crystal  space group  case  lab value  method  remark  result
trigonal NbSi₄C₅  P3m1, no. 156  -  -  GFN1-xTB (tight binding)  -  V/N 11.8 Å^3/atom
monoclinic GaAl₃N₄  Pm, no. 6  Pm order with 42% unlike pairs  -  r²SCAN  -  a-axis lattice constant 5.410 Å; unit-cell parameter b 3.125 Å; cell parameter along the c axis 10.08 Å; density ρ 4.029 g/cc; average distance from each atom to its closest neighbor 1.893 Å
tetragonal Mn₂AuZn  P4/mmm, no. 123  -  -  MACE-MPA-0 (machine-learned potential)  -  single-crystal elastic constant C11 107.9 GPa; single-crystal elastic constant C12 113.9 GPa; single-crystal elastic constant C13 100.5 GPa; single-crystal elastic constant C33 145.5 GPa; single-crystal elastic constant C44 75.98 GPa; largest normal-mode wavenumber at the simulation cell's Brillouin-zone center 208.8 cm^-1
orthorhombic Sc₂AlN₃  Immm, no. 71  -3% biaxial strain in the (001) plane  -  r²SCAN  -  softest optical mode frequency at q = 0 (negative if unstable) 228.1 cm^-1
hexagonal ZrN  P6₃/mmc, no. 194  -  -  GGA-PBE  without LO-TO splitting  ω_max(Γ) 617 cm^-1
monoclinic LiFeS₂  C2/m, no. 12  +1.5% biaxial strain in the (001) plane  -  GGA-PBEsol  -  largest on-site spin moment 0.914 μ_B; strain energy per atom 3.924 meV/atom; average in-plane stress (σ_xx + σ_yy)/2 (tensile > 0) 3.176 GPa
rhombohedral BiAsCr₂O₆  R3, no. 146  -  -  PET-OMat-S (machine-learned potential)  -  V/N 12.6 Å^3/atom
tetragonal InGaSeTe  P4/mmm, no. 123  -  -  PET-OMAD-S (machine-learned potential)  -  formation energy per atom -0.28 eV per atom
zinc-blende BN  -  -3% uniaxial strain along [111]  -  CHGNet 0.3.0 (machine-learned potential)  -  softest optical mode frequency at q = 0 (negative if unstable) 719.4 cm^-1
ZrTe2  -  sheet  -  GGA-PBE  -  softest optical mode frequency at q = 0 (negative if unstable) 96.87 cm^-1
In6AlGaSe8  Amm2  -  -  GGA-PBE  -  formation energy per atom -0.53 eV per atom
C15 ZrFe₂  Fd3̄m, no. 227  -  ordered moment 1.56 μB (MgCu2 type, for Fe)  GGA-PBE  -  density of states N(E) averaged over approximately E_F ± 0.2 eV 0.821 states/eV per atom; degree of spin polarisation around E_F -18.13 %; largest on-site spin moment 1.768 μ_B
tetragonal Cd₂SSe  P4̄m2, no. 115  -1.5% biaxial strain in the (001) plane  -  PET-OMat-S (machine-learned potential)  without LO-TO splitting  ω_max(Γ) 243 cm^-1
monoclinic NiWO₄  P2/c, no. 13  +2% uniaxial strain along [100]  -  r2SCAN+rVV10  not the ground state  magnetic moment 0.33 μB per atom
tetragonal Ca₂ZrSnO₆  P4/mmm, no. 123  -  -  GGA-PBE  -  electron effective mass 0.32 m0
monoclinic TiMoSi₂  P2₁/m, no. 11  -  -  LDA  -  density of states N(E) averaged over approximately E_F ± 0.2 eV 0.554 states/eV per atom
rhombohedral SnCSi₆  R3m, no. 160  +0.5% biaxial strain in the (0001) plane  -  r²SCAN  -  density of states N(E) averaged over approximately E_F ± 0.2 eV 0.056 states/eV per atom
BiSbSTe2  -  sheet, +4.5% biaxial strain in its plane  -  r²SCAN  without LO-TO splitting  ω_max(Γ) 213 cm^-1
rhombohedral InTe  R3m, no. 160  -  InTe (Fm-3m): volume 29.22 Å³/atom (diffraction)  LDA  -  V/N 33.2 Å^3/atom
trigonal ZnSiN₂  P3m1, no. 156  +1% uniaxial strain along [0001], other dimensions held  -  PET-OMAD-S (machine-learned potential)  -  softest optical mode frequency at q = 0 (negative if unstable) 164.4 cm^-1
NaCu2  Fd-3m  -  -  r²SCAN  -  density of states N(E) averaged over approximately E_F ± 0.2 eV 0.270 states/eV per atom
orthorhombic tridymite (SiO₂)  C222₁, no. 20  -0.8% uniaxial strain along [100]  -  r²SCAN  -  strain energy per atom 0.166 meV/atom; σ (uniaxial, tension positive) -0.435 GPa
ZrTi3Si4  Pm  -1% uniaxial strain along [010]  -  GGA-PBE  -  V/N 15.6 Å^3/atom
monoclinic Zr₃S₂Se₄  C2/m, no. 12  -  -  r2SCAN+D3(BJ)-ATM  doubtful  electron effective mass 0.58 m0
MoB2  P63/mmc  -  MoB2 (phase not stated): density 7.7 g/cm³  r²SCAN  -  a-axis lattice constant 3.015 Å; cell parameter along the c axis 13.94 Å; density ρ 7.117 g/cc; average distance from each atom to its closest neighbor 1.936 Å; shortest Mo–neighbor distance in the first coordination shell 2.217 Å; longest Mo bond length in the first coordination shell 2.354 Å
rhombohedral Hf₂ZrV₂O₁₀  R3m, no. 160  -  -  r²SCAN  -  formation energy per atom -3.18 eV per atom
CoPtGeSi  Pm  +0.75% biaxial strain in the (001) plane  -  GGA-PBE  -  a-axis lattice constant 5.407 Å; unit-cell parameter b 3.555 Å; cell parameter along the c axis 6.017 Å; density ρ 10.19 g/cc; average distance from each atom to its closest neighbor 2.388 Å; shortest Ge–neighbor distance in the first coordination shell 2.387 Å
tetragonal CSi₇  P4̄m2, no. 115  -  -  r²SCAN  -  single-crystal elastic constant C33 199.7 GPa; single-crystal elastic constant C44 92.81 GPa; polycrystalline Poisson's ratio ν (Hill average) 0.215; empirical-model Hv 11.79 GPa; v_L (polycrystal) 9.291 km s⁻¹; isotropic aggregate V_S 5.595 km s⁻¹
rock-salt TiN  -  +2% uniaxial strain along [001]  unstrained TiN (Fm-3m): volume 9.49 Å³/atom (diffraction)  GGA-PBEsol  -  V/N 9.4 Å^3/atom
LuZn3PAs2  P-6m2  -  -  PET-MAD-S 1.6 (machine-learned potential)  -  softest optical mode frequency at q = 0 (negative if unstable) 26.58 cm^-1
HgZnCl₄  -  isolated sheet, on the lattice of HgZnBr4  -  HSE06@PBE  -  calculated min. direct gap 3.884 eV
monoclinic ScIn₄AlN₆  Cm, no. 8  +2% uniaxial strain along [100]  -  GGA-PBE  -  V/N 14.9 Å^3/atom